Calculations on RuAl (space group P2_13) (on the lattice of RuSi) with PET-MAD-S 1.6 (machine-learned potential) (remark: without LO-TO splitting) yield a highest Γ-point phonon frequency of 438 1/cm. With MACE-MPA-0 (machine-learned potential), we obtain for SnMg3Hf4O12 (space group Im-3) (remark: without LO-TO splitting) a highest Γ-point phonon frequency of 733 1/cm. Calculations on K3Cl2Br (space group I4/mmm) with GGA-PBEsol (remark: without LO-TO splitting) yield a highest Γ-point phonon frequency of 144 1/cm. With GFN1-xTB (tight binding), we obtain for ordered Sn0.25Si0.25Ge0.5 (space group I-42d) (-3% biaxial strain in the (001) plane, other dimensions held) (remark: without LO-TO splitting) a highest Γ-point phonon frequency of 409 1/cm. Calculations on Cd5S2SeTe2 (space group R3m) (-1.5% uniaxial strain along [0001]) with GGA-PBEsol (remark: without LO-TO splitting) yield a highest Γ-point phonon frequency of 279 1/cm. With MACE-MPA-0 (machine-learned potential), we obtain for AgIn (space group Pm-3m) (remark: without LO-TO splitting) a highest Γ-point phonon frequency of 86 1/cm. With r²SCAN, we obtain for GeSi3 (space group P2/m) (+2.4% biaxial strain in the (001) plane, other dimensions held) (remark: without LO-TO splitting) a highest Γ-point phonon frequency of 484 1/cm. As measured, Si0.75Ge0.25 (diamond-type random alloy, Fd-3m) has a highest zone-centre phonon of 502 cm⁻¹ (film, 300 K, Raman scattering). With GGA-PBEsol, we obtain for BaTiO3 (space group Pm-3m) (on the lattice of PbTiO3) (remark: without LO-TO splitting) a highest Γ-point phonon frequency of 499 1/cm. Measurements on unstrained BaTiO3 (P4mm) find a highest zone-centre phonon of 519 cm⁻¹ (polycrystal, Raman). With MACE-MPA-0 (machine-learned potential), we obtain for Sc2GaN3 (space group P-3m1) (remark: without LO-TO splitting) a highest Γ-point phonon frequency of 620 1/cm. With LDA, we obtain for Sc2BN3 (space group P-3m1) (remark: without LO-TO splitting) a highest Γ-point phonon frequency of 762 1/cm. With MACE-MPA-0 (machine-learned potential), we obtain for NiFeCo (space group I4mm) (remark: without LO-TO splitting) a highest Γ-point phonon frequency of 223 1/cm. Calculations on Sr2HfZrO6 (space group P4mm) with SevenNet-0 (machine-learned potential) (remark: without LO-TO splitting) yield a highest Γ-point phonon frequency of 808 1/cm. Calculations on SnIn2GeO6 (space group R3) with SevenNet-l3i5 (machine-learned potential) (remark: without LO-TO splitting) yield a highest Γ-point phonon frequency of 578 1/cm. Calculations on In3Ga2AlP6 (space group P3m1) with PET-OMat-S+D3(BJ) (machine-learned potential) (remark: without LO-TO splitting) yield a highest Γ-point phonon frequency of 438 1/cm. With GGA-PBEsol, we obtain for LiNO3 (space group R-3c) (remark: without LO-TO splitting) a highest Γ-point phonon frequency of 1410 1/cm. In experiments on LiNO3 (R-3c), the highest zone-centre phonon is 1385 cm⁻¹ (single crystal, polarized Raman spectroscopy). With MACE-MPA-0 (machine-learned potential), we obtain for KLaNb2O6 (space group P4/mmm) (remark: without LO-TO splitting) a highest Γ-point phonon frequency of 559 1/cm. With MACE-MPA-0 (machine-learned potential), we obtain for KTi2CP (space group P4mm) (-1.5% biaxial strain in the (110) plane) (remark: without LO-TO splitting) a highest Γ-point phonon frequency of 430 1/cm. With GGA-PBEsol, we obtain for In2Al3P2As3 (space group R3m) (remark: without LO-TO splitting) a highest Γ-point phonon frequency of 424 1/cm. With PET-OMat-S (machine-learned potential), we obtain for GeSc2Se2Te2 (space group I-4m2) (remark: without LO-TO splitting) a highest Γ-point phonon frequency of 206 1/cm. With MACE-MPA-0 (machine-learned potential), we obtain for ordered Sn0.2Si0.8C (space group P3m1) (remark: without LO-TO splitting) a highest Γ-point phonon frequency of 826 1/cm. With GGA-PBE, we obtain for hcp Ta (space group P6_3/mmc) (remark: without LO-TO splitting) a highest Γ-point phonon frequency of 185 1/cm. With GGA-PBEsol, we obtain for ordered GaP0.5As0.5 (space group P3m1) (-3% biaxial strain in the (10-10) plane, other dimensions held) (remark: without LO-TO splitting) a highest Γ-point phonon frequency of 382 1/cm. Calculations on cassiterite (SnO2) (+1.5% shear strain between [100] and [001]) with PBE+D3(BJ) (remark: without LO-TO splitting) yield a highest Γ-point phonon frequency of 712 1/cm. In the lab, unstrained SnO2 (rutile, P42/mnm) shows a highest zone-centre phonon of 782 cm⁻¹ (single crystal, B2g). Calculations on NbAs (space group I4_1md) (+3% uniaxial strain along [100]) with PET-OMat-S+D3(BJ) (machine-learned potential) (remark: without LO-TO splitting) yield a highest Γ-point phonon frequency of 282 1/cm. In the lab, NbAs (I41md) shows a highest zone-centre phonon of 268 cm⁻¹ (at room temperature, by Raman spectroscopy, on a single crystal).